Computed values

formula  symmetry  system  method  result  lab value
NiAs-type PtSn  P63/mmc, #194  -  revPBE  length of lattice vector a 4.206 Å; c 5.534 Å  a = 4.1, c = 5.432 Å (niggliite)
A15 Nb3Au  -  -  LDA  formation enthalpy -0.14 eV/atom  -
t-selenium  -  -  r2SCAN+D3  length of lattice vector a 4.325 Å; c 5.021 Å  a = 4.366, c = 4.959 Å (grey hexagonal)
tetragonal LaNiO2  P4/mmm, #123  -  optB88-vdW  second-order elastic constant C33 248 GPa; second-order elastic constant C44 43.6 GPa; second-order elastic constant C66 79.4 GPa  -
tetragonal europium orthovanadate  I41/amd, #141  -  rev-vdW-DF2  calculated band-gap energy 0.00 eV  -
cubic bismuth silicon oxide  I23, #197  -  revPBE+D3  length of lattice vector a 10.103 Å  a = 10.104 Å (sillenite, single crystal)
chalcopyrite CuGaS2  I-42d  -  AM05  second-order elastic constant C33 118 GPa; second-order elastic constant C44 53.8 GPa; second-order elastic constant C66 53.6 GPa  -
antifluorite potassium telluride  -  after r2SCAN+rVV10 structural relaxation  GLLB-SC  calculated band-gap energy 5.35 eV  -
hexagonal InGaO3  P63/mmc  -  RPBE  volume per atom 12.3 Å³ per atom  volume = 11.42 Å³/atom (diffraction)
ceria (CeO2)  Fm-3m, #225  -  optB86b-vdW  length of lattice vector a 5.439 Å  a = 5.41 Å (fluorite, X-ray diffraction)
ZnSc2S4 thiospinel  -  -  r2SCAN+rVV10  volume per atom 20.4 Å³ per atom  -
K3GdF6  P21/c  -  r2SCAN0  magnetization M 0.70 μ_B/atom  -
orthorhombic CsGdHgSe3  Cmcm, #63  -  LAK  calculated direct gap Eg^dir 2.02 eV  band gap = 2.53 eV (orthorhombic, single crystal, (001) face)
monoclinic chromium(III) chloride  -  -  r2SCAN  cohesive energy 3.37 eV/atom  CrCl3 (phase not stated): cohesive energy = 3.19 eV per atom (heats of formation)
monoclinic MoO2  P21/c  -  r2SCAN+rVV10  length of lattice vector a 5.520 Å; b-axis lattice constant 4.867 Å; c 5.622 Å; ∠(a, c) 120.15 °  a = 4.86, c = 2.79 Å (distorted rutile, rutile-type subcell of distorted structure, on the paper's own axes)
γ'-molybdenum monocarbide  P63/mmc, #194  -  rev-vdW-DF2  length of lattice vector a 3.004 Å; c 10.678 Å  a = 2.932, c = 10.97 Å (γ', TiAs type, 298 K)